Task: estimate the PET-OMat-S (machine-learned potential) result for SnGeSe4 in C2 (-2% uniaxial strain along [100]) (remark: without LO-TO splitting).
Answer: highest Γ-point phonon frequency 270 cm-1

Q: What does DD-r2SCANH give for Cs2SCl4IBr in I4mm?
A: The theoretical band-gap energy is 3.28 eV.

Task: estimate the hybrid DFT (HSE06) result for InGa2Al3Sb6 in P3m1 (at 4 GPa).
Answer: theoretical min. direct gap 1.019 eV

Task: estimate the DFT (PBEsol) result for Sn3S2Se in P4/mmm, No. 123 (constrained to the Pb3S2Se lattice).
Answer: theoretical band-gap energy 0.00 eV

Task: estimate the Vashishta (force field) result for zinc-blende InP in F-43m (-0.75% biaxial strain in the (110) plane).
Answer: volume 25.1 Å³/atom
As measured, unstrained InP (F-43m) has a volume of 25.41 Å³/atom (diffraction).

Q: What does DFT (r2SCAN) give for ordered Ga0.75Al0.25P0.5As0.5 in P3m1, No. 156 (+1.6% [1-100] uniaxial strain)?
A: The mean lateral strain ε_lat is -0.336 %.

Task: estimate the Stillinger-Weber (force field) result for Cd4SSeTe2 in I-42m.
Answer: compression modulus 48 GPa

Task: estimate the BEEF-vdW result for CsAcSeTe in R3m (remark: without LO-TO splitting).
Answer: highest Γ-point phonon frequency 126 cm-1

Q: What does DFT-LDA give for CdZnSe2 in Pmc21?
A: The volume is 24.9 Å³/atom.

Q: What does hybrid DFT (HSE06) give for zinc-blende CdTe (+1% [111] uniaxial strain)?
A: The theoretical min. direct gap is 1.490 eV.
Measurements on unstrained CdTe (F-43m) find a band gap of 1.44 eV (298 K).

Task: estimate the hybrid DFT (HSE06) result for KB3S5 in P1, No. 1 (-2.4% [010] uniaxial strain) (remark: doubtful: two programs disagree under PBEsol).
Answer: lattice parameter c 6.451 Å

Q: What does HISS give for TaTiSi2As2 in P4mm, No. 99?
A: The theoretical band-gap energy is 0.00 eV.

Task: estimate the DFT (r2SCAN) result for ordered AuGaSe0.5S1.5 in Cm, No. 8.
Answer: average high-frequency dielectric constant 6.342 and direction-averaged n(0) 2.518

Q: What does hybrid DFT (HSE06) give for BeZn4Se4Te in Imm2?
A: The theoretical min. direct gap is 2.308 eV.

Q: What does DFT (PBEsol) give for InGa5AlP7 in R3m, No. 160 (remark: without LO-TO splitting)?
A: The highest Γ-point phonon frequency is 457 cm-1.

Task: estimate the DFT (PBEsol) result for ZnGa2SnN4 in I-4, No. 82.
Answer: mh* (harmonic average over directions) 0.229 m0, arithmetic mean of the Voigt and Reuss shear moduli 84.59 GPa, polycrystalline Young's modulus (Hill) 217.4 GPa, elastic tensor component C11 235.0 GPa and elastic tensor component C12 138.1 GPa

Q: What does HSE06+D3(BJ) give for Bi2Te3-type In2Te3 (+2.4% [0001] uniaxial strain)?
A: The softest optical mode frequency at q = 0 (negative if unstable) is -43.00 cm-1.

Q: What does r2SCAN+SOC give for WTiSi2 in P2_1/m, No. 11?
A: The DOS near EF (about ±0.2 eV) is 0.466 states/eV per atom.

Task: estimate the DFT (PBEsol) result for ordered Ge0.25Si0.75 in Fmm2, No. 42.
Answer: compression modulus 80 GPa

Task: estimate the DFT (r2SCAN) result for Fe3Sn2Pb in P-6m2 (remark: without LO-TO splitting).
Answer: highest Γ-point phonon frequency 252 cm-1

Q: What does rVV10 give for Hf2ZrSnSe6S2 in C2, No. 5?
A: The DOS near EF (about ±0.4 eV) is 0.248 states/eV per atom, the arithmetic mean of the Voigt and Reuss shear moduli is 17.48 GPa, the polycrystalline Young's modulus (Hill) is 44.90 GPa, the Γ-point frequency of the computational cell's topmost phonon branch is 282.5 cm-1, the mixing energy relative to Hf2ZrSnSe8 and Hf2ZrSnS8 in the C2/m structure is 2.988 meV atom⁻¹ and the Hill-averaged Poisson ratio is 0.284.

Task: estimate the PBEsol+SOC result for Pt3Ni2Ag in P4/mmm.
Answer: magnetic moment per atom 0.31 μB/atom

Task: estimate the mBEEF result for InGa2AlSb2As2 in Cm (-1% uniaxial strain along [001]).
Answer: energy difference ΔE with respect to the unstrained lattice 0.176 meV atom⁻¹ and uniaxial normal stress (compression negative) -0.617 GPa

Q: What does DFT (PBEsol) give for LiGaSe2 in I-42d, No. 122?
A: The mh* (harmonic average over directions) is 0.430 m0, the arithmetic mean of the Voigt and Reuss shear moduli is 17.07 GPa, the polycrystalline Young's modulus (Hill) is 44.63 GPa, the elastic tensor component C11 is 54.11 GPa, the elastic tensor component C12 is 25.57 GPa and the elastic tensor component C13 is 34.09 GPa.

Q: What does PET-MAD-S 1.6 (machine-learned potential) give for CdZn3Se2Te2 in Pm (-3.6% biaxial strain in the (010) plane)?
A: The softest optical mode frequency at q = 0 (negative if unstable) is 38.51 cm-1.

Q: What does DFT (r2SCAN) give for CsNaMoCl6 in P312, No. 149 ((0001) in-plane biaxial strain of +2.4%) (remark: without LO-TO splitting)?
A: The highest Γ-point phonon frequency is 324 cm-1.

Q: What does MACE-MPA-0 (machine-learned potential) give for Al3Ga2P3Se3 in Pmm2, No. 25?
A: The arithmetic mean of the Voigt and Reuss shear moduli is 29.49 GPa, the polycrystalline Young's modulus (Hill) is 75.33 GPa, the Γ-point frequency of the computational cell's topmost phonon branch is 417.1 cm-1, the mixing energy relative to Ga5P3Se3 and Al5P3Se3 in the Pmm2 structure is -5.333 meV atom⁻¹, the Hill-averaged Poisson ratio is 0.277 and the aggregate compressional wave velocity VP is 5.138 km s⁻¹.

Q: What does hybrid DFT (HSE06) give for La3Bi6Sb2As in C2/m, No. 12?
A: The ΔEf is -0.63 eV/atom.

Q: What does hybrid DFT (HSE06) give for MgPb2SnSe4 in C2/m, No. 12 (under an applied pressure of 1 GPa)?
A: The a is 13.97 Å, the b is 4.183 Å, the lattice parameter c is 7.290 Å, the volumetric mass density is 6.917 g/cm³, the average nearest-neighbour interatomic distance is 2.860 Å and the distance from lead to the closest atom in its first coordination shell is 2.956 Å.

Q: What does GFN1-xTB (tight binding) give for ordered Ga0.25Al0.75P0.5As0.5 in Pmm2, No. 25 (under an applied pressure of 4.5 GPa)?
A: The volume is 20.6 Å³/atom.

Q: What does HISS give for ordered Zn0.5Cd0.5P2 in Pc, No. 7 (under +3% shear between [010] and [001])?
A: The theoretical min. direct gap is 2.757 eV.

Task: estimate the HISS result for ordered MgScMo0.5W0.5O4 in C2/m, No. 12 (remark: not the ground state).
Answer: volume 11.7 Å³/atom